Calculated properties

Crystal & Symmetry & System & Functional & Remark & Result & experiment \\
\hline
V-Pd compound V8Pd & No. 139 & - & DFT (r2SCAN) & - & volume 13.4 Å³/atom & - \\
Sc-Hf-Rh compound ScHfRh2 & No. 225 & - & BLYP & - & density of states N(E) averaged over approximately E_F ± 0.4 eV 0.711 states/eV per atom & - \\
calcium aluminum fluoride (CaAlF6) & No. 225 & - & HSEsol & - & calculated VBM–CBM gap 0.00 eV & - \\
sodium indium gallium sulfide (Na2InGaS4) & No. 121 & - & DFT (PBEsol) & - & bulk modulus B_0 42 GPa & - \\
FeMn4 & I4/m & - & SevenNet-0 (machine-learned potential) & not the ground state & ΔH_f 0.00 eV/atom & - \\
aluminum chloride (AlCl3) & No. 148 & under an applied pressure of 4.5 GPa & HSE06+D3 & - & calculated VBM–CBM gap 6.74 eV & - \\
HfSi & Fm-3m & - & DFT-LDA & - & volume 18.2 Å³/atom & HfSi (Pnma): volume 16.97 Å³/atom (diffraction) \\
K2AsF5 & I4mm & - & DFT (r2SCAN) & - & volume 16.9 Å³/atom & - \\
barium magnesium zirconium selenide (BaMgZrSe4) & No. 125 & - & RS-DDH & - & calculated lowest direct band-gap energy E_dir 3.825 eV & - \\
Ir-Pd-Cu-Al compound IrPdCuAl & No. 216 & - & PET-OMat-S (machine-learned potential) & - & softest optical mode frequency at q = 0 (negative if unstable) 148.0 cm⁻¹ & - \\
InGa3P4 & Pmm2 & - & DFT-LDA & - & calculated VBM–CBM gap 1.27 eV & - \\
YTi2N3 & P-3m1 & - & DFT (r2SCAN) & without LO-TO splitting & highest Γ-point phonon frequency 577 cm⁻¹ & - \\
Nb-Mo-Co compound Nb2MoCo & No. 123 & +3.6% strain applied along the [001] axis & PBEsol+DMFT & - & maximum long-time d-shell magnetic moment in the paramagnetic phase 0.687 μB; largest instantaneous d-shell magnetic moment 1.740 μB; m*/m_band 1.671 & - \\
Mg-Y-Pt-Al compound MgYPt2Al2 & No. 164 & - & MACE-MPA-0 (machine-learned potential) & - & volume 18.4 Å³/atom & - \\
B2 CoFe & No. 221 & +2.4% equibiaxial strain in (110) & rev-vdW-DF2 & - & density of states N(E) averaged over approximately E_F ± 0.2 eV 0.857 states/eV per atom; average band velocity magnitude at E_F 3.461 10⁵ m/s; spin polarisation of the electronic states near the Fermi level -63.06 %; largest local spin magnetic moment μ_spin 2.744 μB; strain energy 14.43 meV/atom; average in-plane stress (tensile positive) 8.282 GPa & unstrained CoFe (Pm-3m): ordered moment 2.9 μB (for Fe) \\
Mg3ZnSe4 & P-43m & - & GLLB-SC & - & harmonic average of the effective mass of holes over crystal directions 0.530 m₀ & - \\
copper silicide (Cu7Si) & No. 225 & - & r2SCAN-L & - & density of states N(E) averaged over approximately E_F ± 0.2 eV 0.262 states/eV per atom & - \\
Zr2SSeTe2 & No. 156 & under an applied pressure of 1 GPa & r2SCAN+D3(BJ) & - & volume 26.6 Å³/atom & - \\
Y2IrAgC & P4/mmm & - & PET-OMat-S (machine-learned potential) & - & volume 19.5 Å³/atom & - \\
cesium beryllium antimonide (Cs4BeSb2) & No. 166 & constrained to the Cs4BeAs2 lattice & DFT (r2SCAN) & without LO-TO splitting & highest Γ-point phonon frequency 789 cm⁻¹ & - \\
Cs2MgPbTe4 & I-42m & - & DFT (PBEsol) & doubtful: the gap is so narrow that the bands may be inverted & m_e* 0.34 m₀ & - \\
L12 NiAu3 & - & - & PET-OMat-S (machine-learned potential) & - & volume 16.2 Å³/atom & - \\
Na3Ag2F4Br & No. 8 & - & DFT (PBEsol) & doubtful & harmonic average of the effective mass of holes over crystal directions 2.551 m₀ & - \\
Al2SSe2 & No. 44 & - & hybrid DFT (HSE06) & - & m_e* 0.37 m₀ & - \\